First-principles data

formula; symmetry; case; functional; mean atomic volume [Å³/atom]; expt.
Ga4AlSb5; Imm2; -; DFT-PBE; 30.1; -
Ga2AsSb; P3m1; -; DFT-PBE; 26.9; -
Ni3Sn4; C2/m; biaxially strained by -3% in the (100) plane; PET-OMat-S (machine-learned potential); 17.7; unstrained Ni3Sn4 (C2/m): volume = 17.86 Å³/atom (diffraction)
shandite Co3Sn2S2; -; biaxially strained by -2% in the (11-20) plane; PET-OMat-S (machine-learned potential); 15.4; unstrained Co3Sn2S2 (R-3m): volume = 15.54 Å³/atom (diffraction)
beta-tridymite SiO2; P63/mmc; -2.4% uniaxial strain along [11-20]; non-SCC DFTB (tight binding); 16.1; unstrained SiO2 (P63/mmc): volume = 15.23 Å³/atom (diffraction)
Cs3CoBr5; I4/mcm; biaxially strained by +2% in the (001) plane; DFT-PBE; 42.4; unstrained Cs3CoBr5 (I4/mcm): volume = 37.39 Å³/atom (diffraction)
ZnCdTe2; R3m; +0.75% biaxial strain in the (0001) plane; DFT-PBE; 33.2; -
FeCoPtNi; Pmmm; biaxially strained by -0.75% in the (001) plane; DFT-PBE; 12.4; -